DFT results

At the r2SCAN level, the Co_Hf defect in monoclinic hafnia (space group P21/c) (net spin 2 μB at charge +1 and 3 μB at charge 0, in a metastable form at charge 0) (remark: the same atoms are lower as another defect; the spin is unsure) shows a mass-weighted displacement ΔQ between charge states +1 and 0 of 2.80 amu^½ Å and a maximum ionic displacement between the +1 and 0 charge states of 0.32 Å.
According to rev-vdW-DF2, MoCp adsorbed on Si-terminated hexagonal MoSi2(10-11) (remark: this method missed its lab check) has an E_f [reference phases: Mo(s), CH4(g), H2(g)] of 4.26 eV.
According to DD-RSH-CAM, Pt on Ti's site in anatase TiO2 (space group I41/amd) (remark: spin-orbit coupling matters here, and is left out; less sure for a partly filled d or f shell; a charge may not be stable) has a (+3/+2) triple donor level above the valence band of 1.38 eV, a (+3/+2) triple donor level below the conduction band of 3.28 eV, a (0/−1) acceptor level above the valence band of 3.84 eV, a (0/−1) acceptor level below the conduction band of 0.82 eV, a (−1/−2) double acceptor level above the valence band of 3.84 eV and a (−1/−2) double acceptor level below the conduction band of 0.82 eV.
According to CCSD(T)//ωB97X-D3(BJ), the gas-phase dissociative ionization e⁻ + P(NMe2)2 → P(NMe2)⁺ + NMe2 + 2 e⁻ (remark: not checked against measurements) has a thermodynamic energy threshold E_thr at 0 K of 9.59 eV.
At the HSE06-D3//r2SCAN+rVV10 level, MeSO3H adsorbed on Si0.5Ge0.5(100)-(2×1), with one H on each dimer atom (coverage 0.82 per nm², intact) (remark: not checked against measurements; one random arrangement of the alloy) shows an energy of adsorption, negative when adsorption is favorable of -0.53 eV.
At the RPBE//rev-vdW-DF2 level, AlH(N(CH3)3)/RhAl(110) (Al/Rh termination) (remark: the same calculation in rev-vdW-DF2 missed its lab check) shows a ΔE_form (ref. Al(s), CH4(g), NH3(g), H2(g)) of 1.76 eV.
At the transition-state theory on HSE06-D3(BJ)//r2SCAN+rVV10 level, the reaction CH3* + H* → CH4(g) (recombinative desorption) at two bonded surface atoms (Al-CH3 and N-H) on otherwise uncovered (10-10) surface of GaN (1.32 nm² cell) (remark: r2SCAN+rVV10 missed its lab check on barriers) shows a decadic logarithm of the kinetic constant for passing over the barrier, k in s⁻¹, at 700 °C of 3.3, a decadic logarithm of the kinetic constant for passing over the barrier, k in s⁻¹, at 900 °C of 5.0 and a decadic logarithm of the kinetic constant for passing over the barrier, k in s⁻¹, at 1100 °C of 6.2.
According to PBEsol, the band of the antisymmetric C-H stretch of CH3 bonded to C (6 modes per cell) at the reacting site after the step Si-H* + Hf(NEtMe)4 → Si-Hf(NEtMe)3* + HNEtMe on Si(111) with 100% of its topmost atoms present as Si–H (one H each) (1.2 nm² cell) (remark: not checked against measurements; the product may have lower forms) has a surface-normal component of the infrared intensity per cell of 25 km/mol.
According to rev-vdW-DF2, Ru in place of one Co atom in the top plane of the ferromagnetic Co(0001) surface has a Δz of Ru from the topmost clean-surface atoms (positive outward) of 0.11 Å, a deviation of the ruthenium atom from the regular lattice position of 0.11 Å, a nearest-neighbor Ru–Co distance of 2.50 Å, an AIM atomic charge q_Ru of -0.24 e, a change in the slab's magnetic moment of -0.6 μB and a largest host-lattice atomic displacement u_max of 0.04 Å.
In experiments on TaB (Cmcm), a = 3.28, b = 8.67, c = 3.15 Å (polycrystal, X-ray diffraction, on the paper's own axes). According to r2SCAN, TaB (space group Cmcm) has a cell parameter a of 3.2774 Å, a unit cell dimension b of 8.6827 Å and a cell length c of 3.1545 Å.
At the PBE0-D3(BJ) level, gaseous Ti(NMe2)3(Me-amd) (Me-amd: N,N'-dimethylacetamidinato) shows a smallest Ti-N interatomic distance, central atom to ligand of 1.887 Å, a max. Ti-N bond length (central atom to ligand) of 2.217 Å, a q_IAO of the central Ti of 1.34 e and a Q_Bader of the central Ti of 2.15 e.
At the LAK + Boltzmann transport level, pristine Al-terminated (0001) surface of P63/mmc Al3Ir (cut with its top layer 1.32 Å above the next (Al/Ir) layer, primitive surface cell) (remark: the same calculation in r2SCAN missed its lab check on pure metals) shows a drift-momentum loss fraction 1 − p on electron scattering (specular = 0) of 0.003, a (ρ − ρ_bulk)·d per surface of a thick film of 0.20 μΩ cm nm, an unrelaxed 1 − p, with p the Fuchs specularity parameter (0 for specular reflection) of 0.003 and a (ρ − ρ_bulk)·d per surface of a thick film in the fully diffuse limit of 79.06 μΩ cm nm.